Crystal & Symmetry & Case & Method & Result & measured \\
\hline
AsH & Cm & - & HSE06+D3(BJ) & computed Eg^dir 0.900 eV & - \\
Mg2Cd3Se2Te3 & R3m & - & r2SCAN+D3(BJ) & computed Eg^dir 1.034 eV & - \\
PbIn2HgBr4 & C2/m & - & HISS+SOC & computed Eg^dir 2.111 eV & - \\
ZnMg6O7 & R-3m & - & mBJ & computed Eg^dir 5.431 eV & - \\
ZnMgSi2Sb3P & P1 & uniaxial [001] strain of +0.8% & hybrid DFT (HSE06) & computed Eg^dir 1.367 eV; strain energy per atom 0.450 meV/atom; σ (uniaxial, tension positive) 0.688 GPa & - \\
In2Cu3ScO6 & P-3m1 & - & GW (G0W0 from PBEsol) & computed Eg^dir 2.169 eV & - \\
Al2CS & P-4m2 & under +4.5% shear between [001] and [110] & DFT (LDA) & computed Eg^dir 1.290 eV & - \\
ZnMgO2 & I41/amd & (001)-plane biaxial strain: -0.75% & DSH & computed Eg^dir 5.825 eV & ZnMgO2 (alloy, P63mc): band gap 4.5 eV (film) \\